Calculated properties

Formula	Space group	System	Method	Remark	Result	observed
NiUO4	Imma, #74	-	r2SCAN+U	-	shear modulus 63 GPa; Young's modulus 161 GPa	-
Ti5TaC5	Cm, #8	-	r2SCAN meta-GGA	-	computed band gap 0.00 eV	-
Cs2LiSbCl6(111) surface	Fm-3m, #225	-	r2SCAN+rVV10	-	surface energy 0.24 J m⁻²	-
Lu12TaSb3O28	C2/m	(40-1) surface	r2SCAN meta-GGA	-	surface energy 1.22 J m⁻²	-
Ba2ThO4	Pbca, #61	-	r2SCAN meta-GGA	-	net magnetization 0.00 μB/atom	-
Ba2InO3F	P4/nmm, #129	-	HSE06 hybrid DFT	-	computed smallest direct gap 4.47 eV; computed E_g (with SOC) 3.62 eV; calculated density 6.25 g/cc; energy relative to the most stable decomposition products -14 meV/atom	band gap 4.28 eV (powder, diffuse reflectance)
Mo2Te3Se	P-6m2, #187	-	r2SCAN+rVV10	-	average volume per atom 24.3 Å³ per atom	-
YSc3O6	Ia-3, #206	N at an interstitial site (N_i)	r2SCAN meta-GGA	-	interstitial nitrogen binding energy -4.10 eV; volume change on inserting one N atom 7.3 Å^3; ΔM_tot of the cell on adding one N atom 1 Bohr magnetons	-
KMgSb	P4/nmm, #129	-	r2SCAN+rVV10	-	average volume per atom 31.4 Å³ per atom	volume 31.65 Å³/atom (diffraction)
Mg14AlBi	P-6m2, #187	-	r2SCAN meta-GGA	-	calculated density 2.66 g/cc; energy relative to the most stable decomposition products 47 meV/atom; atomization energy per atom 1.87 eV atom⁻¹; Fermi-level density of states 0.35 per eV per atom	-
Cs3AlTe3	P21/c, #14	-	r2SCAN meta-GGA	-	enthalpy of formation -1.18 eV atom⁻¹	-
HfTi5N5	C2/m, #12	-	r2SCAN meta-GGA	-	shear modulus 142 GPa; Young's modulus 358 GPa	-
Ga3AlP4	I-42m	interstitial H	r2SCAN, against HSE06's band edges	-	E_C − E_D 1.02 eV; deepest defect energy level (above the VBM or below the CBM, whichever is closer) 1.02 eV; acceptor ionization energy 1.26 eV; formation energy of interstitial H⁺ with the Fermi level at the valence band maximum 1.04 eV	-
TmCu4Al7O16	P2/m, #10	-	r2SCAN+U	-	average volume per atom 9.8 Å³ per atom	-
YAgTeS	P21, #4	-	r2SCAN meta-GGA	-	enthalpy of formation -1.31 eV atom⁻¹	-
Y3ScO6	R-3, #148	-	HSE06 hybrid DFT	-	enthalpy of formation -3.73 eV atom⁻¹	-
rhombohedral Bi	R-3m	-	r2SCAN meta-GGA	-	average volume per atom 36.8 Å³ per atom	volume 35.38 Å³/atom (diffraction)
Bi2InTe4	R-3m, #166	-	r2SCAN+rVV10, harmonic	-	lowest Γ-point optical phonon frequency (r2SCAN, negative if imaginary) 28 cm-1; r2SCAN maximum zone-center phonon frequency without the nonanalytic correction 140 cm-1; minimum r2SCAN phonon frequency at cell-doubling zone-boundary points (negative if imaginary) 14 cm-1; softest unstable phonon frequency calculated with the r2SCAN functional (negative, or 0 if there is none) 0 cm-1; maximum phonon wavenumber at the r2SCAN level 140 cm-1; ⟨ω_ph⟩ (r2SCAN) 79 cm-1	-
Ag5Ga2(31-2) surface	C2/c, #15	-	r2SCAN meta-GGA	-	work function Φ 4.39 eV	-
NaZr3N4	Pm-3m, #221	-	r2SCAN meta-GGA	-	incompressibility 232 GPa	-
RhGeTe4	C2/m, #12	scheme: MBD-FI, parts: layers	HSE06+MBD-FI (on r2SCAN+rVV10's structures, with its gain from restacking)	-	HSE06 exfoliation energy per unit area with many-body dispersion (MBD-FI) 30.33 meV/Å^2	-
diindium tritelluride	Imm2, #44	-	the study of doping limits (r2SCAN+rVV10, against HSE06's band edges)	-	n-type doping limit below the conduction band minimum -0.06 eV; Fermi-level limit for hole doping, measured upward from the top of the valence band -0.24 eV	-
Hg8Bi	P-1, #2	-	r2SCAN+rVV10	-	net magnetization 0.00 μB/atom	-
Ti5FeSb2(100) surface	I4/mcm, #140	-	r2SCAN meta-GGA	-	surface energy 1.22 J m⁻²	-
HfTiC	C2/m, #12	neutral C vacancy defect (VC)	r2SCAN with the RPA's correction	-	RPA-corrected E_vac (most electronegative element) 2.74 eV	-
pyrochlore lutetium stannate(111) surface	-	-	r2SCAN meta-GGA	-	surface energy 1.30 J m⁻²	-
Ba6MgHf(BO3)6	R-3, #148	O self-interstitial (O_i)	r2SCAN meta-GGA	-	interstitial oxygen binding energy -1.00 eV; volume change on inserting one O atom 13.5 Å^3; ΔM_tot of the cell on adding one O atom 0.00 Bohr magnetons	-
BaSr3Sb2O(001) surface	I4mm, #107	-	r2SCAN+rVV10	-	surface energy 0.49 J m⁻²	-
Mn2FeGe3	Cmmm, #65	Ne at an interstitial site (Ne_i)	r2SCAN meta-GGA	-	interstitial neon binding energy -1.86 eV; volume change on inserting one Ne atom 6.5 Å^3; ΔM_tot of the cell on adding one Ne atom 0.75 Bohr magnetons	-
CuGa2AsTe2	I-4m2, #119	neutral Te vacancy defect (VTe)	r2SCAN meta-GGA	-	change in net magnetic moment per vacancy 0.00 Bohr magnetons	-
Tb2Ir2Be	C2/c, #15	-	r2SCAN meta-GGA	4f moments left out	net magnetization 0.00 μB/atom	-
Ni20Sn3B6(111) surface	Fm-3m, #225	-	PET-MAD, on structures that it relaxed and DFT didn't	on the Ni6Sn side of (111), next to Ni	energy barrier for dissociating gaseous H2O on the surface from a machine learning force field (MLFF), with structures optimised by the same model 0.20 eV; energy barrier for H2O(ads) dissociation from a machine learning force field (MLFF), with structures optimised by the same model 0.70 eV; E_TS for H2O dissociation (relaxed and evaluated with an ML potential) 0.20 eV; co-adsorption energy of neighbouring H2O fragments from a machine-learning interatomic potential at its own optimised geometries -1.25 eV	-